DFT results

1. trigonal antimony selenide bromide (SbSeBr) [P3m1, trigonal], P3m1 order with 25% unlike pairs: rev-vdW-DF2 atomic volume 28.9 A^3/atom
2. orthorhombic Al2B5N4P3 [Imm2, orthorhombic]: OFR2 atomic volume 9.7 A^3/atom
3. orthorhombic C5H3I2N [Fmm2, orthorhombic], at 1 GPa: PBEsol+D3(BJ) atomic volume 13.8 A^3/atom; vs experimental value: C5H3I2N (Fmm2) at ambient pressure: volume = 16.30 Å³/atom (148 K, diffraction)
4. monoclinic Y4SnWS2 [P2/m, monoclinic]: PET-OMAD-S (machine-learned potential) atomic volume 22.6 A^3/atom
5. Co3CuInBi [P3m1]: SevenNet-l3i5 (machine-learned potential) atomic volume 14.9 A^3/atom
6. tetragonal Zr5Au4Co [P4/mmm, tetragonal]: PBEsol atomic volume 18.3 A^3/atom
7. cubic Cr6InP [Pm-3, cubic]: HSEsol atomic volume 11.9 A^3/atom
8. hexagonal Ti4CrAlN2 [P-6m2, hexagonal]: MACE-MPA-0 (machine-learned potential) atomic volume 12.8 A^3/atom
9. tetragonal YMn2SnSi [I4mm, tetragonal]: PBEsol atomic volume 17.4 A^3/atom
10. Hf4ZrTi3O4 [Cm]: r2SCAN atomic volume 14.2 A^3/atom
11. rhombohedral Y3AsO6 [R-3, rhombohedral]: r2SCAN atomic volume 14.3 A^3/atom
12. tetragonal europium hydride chloride (EuHCl) [P4/nmm, tetragonal], +1% uniaxial strain along [110]: PET-OMat-S (machine-learned potential) atomic volume 18.9 A^3/atom
13. orthorhombic NbW2Al6 [C222, orthorhombic], at 6 GPa: CHGNet 0.3.0 (machine-learned potential) atomic volume 15.1 A^3/atom
14. Ba2CuO3 [Immm], -2.4% uniaxial strain along [010]: PBEsol atomic volume 16.4 A^3/atom
15. triclinic C8H6O4S2W [P-1, triclinic], at 3 GPa: HSE06+D3 atomic volume 11.4 A^3/atom; vs experimental value: C8H6O4S2W (P-1) at ambient pressure: volume = 13.60 Å³/atom (100 K, diffraction)
16. Ba3In2Bi4 [C2/m], +1.5% uniaxial strain along [001]: PET-OMAD-S (machine-learned potential) atomic volume 37.6 A^3/atom
17. orthorhombic ordered Ga0.2Al0.8P0.2As0.8 [Imm2, orthorhombic]: GFN1-xTB (tight binding) atomic volume 22.0 A^3/atom
18. CoP2 [Pa-3]: LDA atomic volume 12.7 A^3/atom
19. C20H16Br4InS8Se8 [P-1], at 1 GPa: rVV10 atomic volume 15.1 A^3/atom
20. tetragonal PtPd2Tl [P4/mmm, tetragonal], -0.8% biaxial strain in the (001) plane: r2SCAN atomic volume 16.6 A^3/atom
21. trigonal PtSn2Nb2S10 [P-3m1, trigonal], at 6 GPa: rev-vdW-DF2 atomic volume 18.5 A^3/atom
22. orthorhombic Ag2CuF4 [Cmce, orthorhombic], +0.5% biaxial strain in the (001) plane: PBEsol atomic volume 15.1 A^3/atom
23. cubic NbB12 [Fm-3m, cubic]: PBEsol atomic volume 7.5 A^3/atom
24. monoclinic Cu2CdGeSeS3 [Cm, monoclinic], Cm order with 67% unlike pairs: PBEsol atomic volume 20.1 A^3/atom
25. rhombohedral NbCo3NiAg [R3m, rhombohedral]: HSE06 (remark: doubtful) atomic volume 13.3 A^3/atom
26. Pb6Cd4Se4TeS5 [Pm]: PET-MAD-S 1.6 (machine-learned potential) atomic volume 26.0 A^3/atom
27. tetragonal V7Ni [I4/mmm, tetragonal]: BEEF-vdW atomic volume 13.1 A^3/atom
28. cubic LiMgPtSb [F-43m, cubic]: BLYP atomic volume 18.6 A^3/atom
29. tetragonal Hf2CrAg [P4/mmm, tetragonal]: vdW-DF3-opt2 atomic volume 17.8 A^3/atom
30. monoclinic ordered MgPb2I5.5Br0.5 [Pm, monoclinic]: rVV10 atomic volume 39.3 A^3/atom
31. B2 cobalt monosilicide, -0.8% uniaxial strain along [001]: N12 atomic volume 10.8 A^3/atom
32. rhombohedral InAl3NSb3 [R3m, rhombohedral]: SevenNet-l3i5 (machine-learned potential) atomic volume 26.4 A^3/atom